With DFT (PBEsol), we obtain for a (11-20) film of Ta2CS (about 8 Å thick (on the ordered crystal's own axes), with N for the outermost C) an electron work function of 3.99 eV.
Calculations on a (11-20)-oriented BGaP2 surface (P3m1) (thickness t = 7.1 Å) with DFT (PBE) yield a theoretical minimum direct band gap of 1.228 eV.
With DFT (PBEsol), we obtain for a (110)-oriented B2 nickel monoaluminide surface (thickness t = 10.1 Å) an electron work function of 4.86 eV. Experiment gives the (110) surface of NiAl (Pm-3m) a work function of 4.81 eV (CsCl structure (B2), (110) face, photoemission low-energy cutoff).
With PBE+D3(BJ), we obtain for a (11-20)-oriented CuPt-ordered GaP0.5As0.5 surface (thickness t = 7.8 Å) a surface energy of 0.88 J/m².
With MS2, we obtain for a neutral As vacancy (site 1 of 4) in ordered AlP0.2As0.8 (Cm) (calculated in a cell of 30 atoms) (remark: doubtful) a total magnetization of the cell of 0.333 μ_B and a highest spin moment of any atom of 0.034 μ_B.
With vdW-DF-cx, we obtain for a (11-20) slab of indium gallium arsenide InGa2As3 (P3m1) (thickness t = 8.3 Å) an ionization potential (IP) of 4.96 eV.
With rev-vdW-DF2, we obtain for a (10-10) film of Sc2VN3 (about 8 Å thick ({211} on the underlying cubic axes), with Lu for the outermost Sc) an electron work function of 3.61 eV.
With PW91, we obtain for the (100) surface of CoPtSi2 (Pmn21) (6.8 Å film) an electron work function of 4.68 eV.
With DFT (r2SCAN), we obtain for Ag2AsNbO6 (R32) (remark: doubtful: the cell and its end members may not have kept one structure) a formation energy referenced to the R-3c phases of AgAsO3 and AgNbO3 of 29.07 meV/atom.
Calculations on a (001)-oriented pyrite-type palladium diselenide surface (thickness t = 12.5 Å) with DFT (PBE) yield an electron work function of 4.93 eV. Experiment gives PdSe2 (puckered pentagonal layered, Pbca) a work function of 4.88 eV (film, 20 layers, Kelvin probe force microscopy).
Calculations on a (010)-oriented intermetallic LaAu surface (Cmcm) (thickness t = 5.7 Å) with DFT (r2SCAN) yield an electron work function of 2.60 eV.
Calculations on the (11-20) surface of In2Ga2AlSb5 (R3m) (4.5 Å film) with DFT (PBE) yield an EA of 3.79 eV.
Calculations on Al6As3NP2 (P31m) with SCAN yield a harmonic average of the effective mass of holes over crystal directions of 0.342 m_e and a formation energy referenced to the P3m1 phases of Al2PAs and Al2NAs of -40.70 meV/atom.
Calculations on the (001) surface of rock-salt AgCl (Fm-3m) (11.2 Å film) with DFT (PBEsol) yield an EA of 4.68 eV. Measurements on AgCl (Fm-3m) find an electron affinity of 3 eV.
With PET-OMat-S+D3(BJ) (machine-learned potential), we obtain for Si6ON7 (Pm) (close pair) a pair binding energy (negative = bound) of 0.855 eV.
Calculations on a (001)-oriented MnP-type nickel germanide surface (thickness t = 5.8 Å) with SevenNet-l3i5 (machine-learned potential) yield a surface energy of 0.97 J/m².